Simulation summary

formula  symmetry  system  method  remark  result  lab value
wurtzite gallium(III) nitride  -  +1% equibiaxial strain in (101̄0)  DFT-PBEsol  -  V/N 11.5 Å³/atom  unstrained GaN (P63mc): volume 11.52 Å³/atom (diffraction)
Ba2ScAsS5O  I4mm  -  vdW-DF2  -  V/N 25.1 Å³/atom  -
trigonal ordered Hf₀.₅Zr₀.₅S₁.₅Te₀.₅  No. 156  +1.5% equibiaxial strain in (0001)  HSE06+D3(BJ)  -  V/N 23.5 Å³/atom  -
trigonal arsenic(III) selenide (As₂Se₃)  No. 164  -  HSE12s  -  calculated min. direct gap 1.025 eV  As2Se3 (phase not stated): smallest direct gap 2.2 eV (single crystal, optical absorption and photoconduction)
Li2TeIBr5  Cm  -  HSE06+D3  -  highest Gamma-point phonon wavenumber of the calculated cell 263.7 cm⁻¹; E_mix (ref. Li₂TeI₆ and Li₂TeBr₆, both P3̄1m) 1.936 meV atom⁻¹  -
monoclinic ordered MgLaAgSi₀.₅Ge₁.₅  No. 5  -  DFT-r2SCAN  -  E_form -0.56 eV/atom  -
rhombohedral ordered Cd₀.₇₅Hg₀.₂₅Se₀.₂₅Te₀.₇₅  No. 160  -  DFT-PBEsol  doubtful  direction-averaged lattice contribution to the thermal conductivity at 300 K 1.845 W/(m K); κL perpendicular to c at 300 K 2.107 W/(m K); lattice thermal conductivity κL along c at 300 K 1.321 W/(m K); κl,avg (300 K, no isotope scattering) 1.858 W/(m K)  -
tetragonal lanthanum oxide bromide (LaOBr)  No. 129  -  DFT-HSE06  doubtful: it relaxed to a cell whose proportions differ from the given one's by over 8%  calculated energy gap 5.49 eV  optical gap 5.35 eV (powder, diffuse reflectance edge)
Ga2PbBr6  R3  -1.5% biaxial strain in the (0001) plane  DFT (LDA)  -  calculated energy gap 2.35 eV  -
TlK2InCl4  P2/m  -  r2SCAN+rVV10  doubtful  harmonic average of the effective mass of holes over crystal directions 2.759 m0  -
tetragonal AgYPd₂  No. 123  -  DFT-PBEsol  without LO-TO splitting  maximum zone-center phonon frequency (no LO-TO splitting) 194 cm⁻¹  -
trigonal ordered K₀.₅Na₀.₅AgSe  No. 164  -  LMBJ  -  harmonic average of the effective mass of holes over crystal directions 0.337 m0  -